UNi2B2C (space group I4/mmm) was studied in DFT (r2SCAN), where its total magnetic moment per atom equals 0.00 Bohr magnetons per atom.

Pt2NiAg3 (space group C2/m) was studied in DFT (PBEsol) (remark: without LO-TO splitting), where its ω_max(Γ) equals 211 cm⁻¹.

TiMoReSe6 (space group Cm) (-3.6% (010) biaxial strain) was studied in r2SCAN+rVV10, where its V/N equals 19.7 A^3/atom.

When unstrained CuInO2 (3-layer polytype, R-3m) is measured, the highest zone-centre phonon is 678 cm⁻¹ (powder, Raman). delafossite CuInO2 (space group R-3m) (-1% uniaxial strain along [1-100]) was studied in SevenNet-l3i5+D3(BJ) (machine-learned potential) (remark: without LO-TO splitting), where its ω_max(Γ) equals 637 cm⁻¹.

La2Co2O5 (space group Pbam) was studied in MACE-MPA-0 (machine-learned potential) (remark: doubtful: it relaxed to a cell whose proportions differ from the given one's by over 8%; without LO-TO splitting), where its ω_max(Γ) equals 449 cm⁻¹.

HfTiFe3P2 (space group R3m) was studied in MACE-MPA-0 (machine-learned potential), where its V/N equals 12.6 A^3/atom.

La2Lu2Ge2O (space group I4/mmm) was studied in LDA (VWN), where its theoretical energy band gap equals 0.00 eV.

CaLa2O4 (space group Fd-3m) was studied in DFT (PBEsol), where its cell parameter a equals 10.07 angstrom, its ρ equals 4.972 g/cm³ and its average nearest-neighbor distance ⟨dNN⟩ equals 2.374 angstrom.

Within optB86b-vdW, HfVCr2N2 (space group Amm2) (using the HfVMo2N2 cell parameters) is found to have a total magnetic moment per atom of 0.46 Bohr magnetons per atom.

Sr2CoTaO6 (space group Fm-3m) was studied in WC (remark: doubtful: it includes the strain energy of another functional's geometry), where its formation energy per atom equals -2.72 eV/atom.

Within HSE06+D3, C6F4I2 (space group P21/c) (+1% (001) biaxial strain) is found to have a theoretical smallest valence-to-conduction band gap at the same k-point of 4.006 eV.

Within DFT-LDA, In2B4PSb5 (space group P3m1) is found to have a near-Fermi-level density of states (DOS, window half-width ≈ 0.4 eV) of 0.341 states/eV per atom.

FeRu7 (space group Fm-3m) was studied in DFT (r2SCAN), where its near-Fermi-level density of states (DOS, window half-width ≈ 0.2 eV) equals 0.945 states/eV per atom, its DOS spin polarization near EF equals -2.19 % and its maximum local spin moment equals 2.753 Bohr magnetons.

Experimentally, SnO2 (Pbcn) has a band gap of 3.74 eV (film, optical transmission). Within HSEsol, columbite-type tin dioxide (uniaxial [001] strain of +2.4%) is found to have a theoretical energy band gap of 2.89 eV.

Within MACE-MPA-0 (machine-learned potential), Ti2Ta2Nb2C3 (space group C2/m) is found to have a wavenumber of the lowest-lying optical phonon at the Brillouin zone centre (negative if imaginary) of 110.8 cm⁻¹.

Nb4Ru4CN3 (space group P-1) was studied in DFT (PBEsol), where its near-Fermi-level density of states (DOS, window half-width ≈ 0.4 eV) equals 0.653 states/eV per atom and its configurational energy (I4mm ordering taken as zero) equals -4.700 meV per atom.